crystal, symmetry, case, functional, computed band gap [eV], experiment
BiHfKLaO6, "F-43m, No. 216", -, PBE+U, 0.00, -
PbFCl-type ClFSr, -, -, HSE06@PBE, 7.39, -
BaMgNa2O8P2, "P-3, No. 147", -, HSE06@PBE, 6.80, -
CoSb2Sn, "R3m, No. 160", -, DFT-PBEsol, 0.00, -
LuO8Si2Ta, "I-4, No. 82", "(001) biaxial strain, ε = +2.4%", DFT-PBE, 3.20, -
WAlN2, P3m1, -, DFT-PBEsol, 0.00, -
GeCS4, I-4, on the lattice of GeSiS4, PBE0@PBE, 3.66, -
Co2Ni3Si10, "Immm, No. 71", -, optB88-vdW, 0.00, -
Nb3W4Mo, Cmm2, -2% biaxial strain in the (001) plane, LAK, 0.00, -
LaNbO6Pb2, "Fm-3m, No. 225", cell parameters taken from Ba2LaNbO6, HSE06@PBE, 2.87, -
GaLaO4Sr, "I4mm, No. 107", "-1.5% (100) biaxial strain, out-of-plane dimension fixed", HSE06@PBE, 5.19, -
ordered Si0.625Ge0.375, "P-43m, No. 215", -, AM05, 0.44, -
ReS2SnTe2, "Imm2, No. 44", -, DFT-PBEsol, 0.00, -
HfO6Sr2Zr, "I4/m, No. 87", "+3% (110) biaxial strain, out-of-plane dimension fixed", DFT-PBE, 3.69, -
Mg2ZnO3, P-3m1, +3% uniaxial strain along [0001], DFT-PBEsol, 2.62, -
C2NbSi, "P3m1, No. 156", "P3m1 ordered phase, 12% dissimilar pairs", DFT-PBEsol, 0.00, -
VWO5, Pmn21, on the lattice of SnWO5, DFT-PBE, 0.00, -
PtRuSi2Ti, "I-4m2, No. 119", cell parameters taken from ZrRuPtSi2, DFT-PBE, 0.00, -
HfSiO4, Fmmm, -, HSE06@PBE, 5.90, HfSiO4 (amorphous): band gap = 6.0 eV
Mo4SSeTe6, Pm, "+1% uniaxial strain along [010], other dimensions held", HSE06@PBE, 0.83, -
wurtzite CdSe, P63mc, +1.6% biaxial strain in the (0001) plane, DFT (LDA), 0.43, "unstrained CdSe (α, P63mc): band gap = 1.74 eV (298 K)"
wurtzite InP, P63mc, -, GW (G0W0@PBE), 1.34, "InP (P63mc): band gap = 1.42 eV (nanostructure, 300 K, photoluminescence)"
As2BaCdO7, "P-1, No. 2", -, HSE06@PBE, 4.36, -
ordered In0.5Ga0.5P, "P3m1, No. 156", "(0001) biaxial strain, ε = +1.6%", DFT-PBEsol, 0.49, "unstrained In0.5Ga0.5P (alloy, F-43m): band gap = 1.9 eV (298 K, direct, random alloy (disordered Ga/In))"